Simulation summary

r2SCAN+rVV10 predicts that a CrNaSe2(11-20) slab in R3m, No. 160 (3.7 Å thick layer) has a work function of 4.3 eV.
r2SCAN+rVV10 predicts that an O dopant on a F site (O_F) in HgScRbF6 in P312, No. 149 (5.56% O substitution) has a total magnetization of the cell of 1 μ_B and a largest local magnetic moment (spin contribution) of 0.884 μ_B.
As measured, AlTi3C (Pm-3m) has a shear modulus of 83.4 GPa (powder) and a Young's modulus of 208.9 GPa (powder). r2SCAN predicts that perovskite AlTi3C has an electronic DOS in a window of about ±0.4 eV centered on the Fermi energy of 0.638 states/eV per atom, a polycrystalline shear modulus in the Voigt-Reuss-Hill approximation of 107.8 GPa, an isotropic Young's modulus in the Voigt–Reuss–Hill (VRH) scheme of 264.8 GPa, a C11 of 337.0 GPa, a C12 of 75.30 GPa and a C44 of 94.67 GPa.
r2SCAN+rVV10 predicts that In3AsS3 in Cm, No. 8 has an enthalpy of formation of -0.6 eV per atom.
HISS gives a neutral Ru vacancy (site 1 of 3) in Ru5CoAl6 in P4/mmm (24-atom cell) an electronic DOS in a window of about ±0.4 eV centered on the Fermi energy of 0.419 states/eV per atom.
BEEF-vdW gives Sn2Mn6CN in C2/m, No. 12 (remark: doubtful: it includes the strain energy of another functional's geometry) an enthalpy of formation of 0.0 eV per atom.
PET-OMAD-S (machine-learned potential) gives a CuGe2As3(010) slab in Cc, No. 9 (5.9 Å thick layer) a γ_surf of 0.6 J/m2.
PBEsol predicts that neutral Pt on the Ta site (Pt_Ta) in Al3PtTa2 in R-3m, No. 166 (24-atom simulation cell) has an electronic DOS in a window of about ±0.4 eV centered on the Fermi energy of 0.445 states/eV per atom.
PBEsol gives F substituting for O in Sc2Ti2Sn2O in I4/mmm (1 in 5) an electronic DOS in a window of about ±0.4 eV centered on the Fermi energy of 0.888 states/eV per atom.
PBEsol gives AgCu9 in C2/m an electronic DOS in a window of about ±0.2 eV centered on the Fermi energy of 0.301 states/eV per atom, a polycrystalline shear modulus in the Voigt-Reuss-Hill approximation of 54.80 GPa, an isotropic Young's modulus in the Voigt–Reuss–Hill (VRH) scheme of 147.7 GPa, a Poisson's ratio (Voigt–Reuss–Hill average) of 0.347, a polycrystalline longitudinal elastic wave velocity vl of 4.967 km s⁻¹ and a shear sound speed (polycrystalline) of 2.401 km s⁻¹.
r2SCAN+SOC predicts that a Sc3Te2Se2(110) slab in C2/m, No. 12 (11.1 Å thick layer) has a work function of 4.2 eV.
PBEsol gives a neutral Nb-on-Pd antisite (site 5 of 5) in NbPd14Al in P4/mmm (32-atom cell) an electronic DOS in a window of about ±0.4 eV centered on the Fermi energy of 0.778 states/eV per atom.
PBEsol gives a neutral Rh monovacancy (V_Rh) (10-fold site) in In7Rh5 in I4mm, No. 107 (36-atom simulation cell) an electronic DOS in a window of about ±0.4 eV centered on the Fermi energy of 0.571 states/eV per atom.
r2SCAN gives NiPdCo4Fe6 in P4mm, No. 99 an electronic DOS in a window of about ±0.4 eV centered on the Fermi energy of 0.609 states/eV per atom, a spin polarization near the Fermi level of -58.76 % and a largest local magnetic moment (spin contribution) of 3.096 μ_B.
PET-OMat-S (machine-learned potential) gives a neutral Mo monovacancy (V_Mo) (site 2 of 3) in a sheet of Mo3NbS8 (36-atom supercell, referenced to the pure elements) a defect formation enthalpy ΔHf of 6.8 eV.
rev-vdW-DF2 predicts that a Pt dopant on an Al site (Pt_Al) in beta-Mn-type Al2Mo3C (12.5% Pt substitution) (remark: doubtful: the cells may differ in a second way, such as a distortion that only some of them made, so their differences needn't come from the stated change) has an electronic DOS in a window of about ±0.4 eV centered on the Fermi energy of 0.625 states/eV per atom.